1. copper tin fluoride (CuSnF6) (space group No. 2), uniaxial strain ∥ [010]: -4.5%: r²SCAN volume 12.7 A^3/atom; vs experimental value: unstrained CuSnF6 (P-1): volume 13.44 Å³/atom (diffraction)
2. Ta-Nb-V-Al compound Ta3NbV4Al4 (space group No. 25): PBEsol heat of formation -0.19 eV atom⁻¹
3. Zn3BeSeTe3 (space group No. 160): PET-MAD-S 1.6+D3(BJ) (machine-learned potential) (remark: without LO-TO splitting) highest optical phonon frequency at Γ 500 1/cm
4. La-Ag-Au-In compound LaAg3AuIn (space group No. 160): MACE-MPA-0 (machine-learned potential) (remark: doubtful: the cell and its end members may not have kept one structure) ΔH_mix relative to LaAg4In (F-43m) and LaAu4In (F-43m) -19.70 meV atom⁻¹
5. potassium tantalum fluoride (KTaF6) (space group No. 225), in the RbTaF6 lattice: HSE06 calculated minimum vertical band gap 8.658 eV
6. zinc-blende CdS, +1% (110) biaxial strain: r2SCAN-L volume 25.8 A^3/atom; vs experimental value: unstrained CdS (F-43m): volume 24.81 Å³/atom (diffraction)
7. Ca-La-Ni compound Ca2LaNi (space group No. 99): r²SCAN heat of formation -0.04 eV atom⁻¹
8. silver vanadium fluoride (AgVF6) (space group No. 12), uniaxial strain ∥ [010]: +2%, transverse dimensions constant: PBEsol (remark: without LO-TO splitting) highest optical phonon frequency at Γ 620 1/cm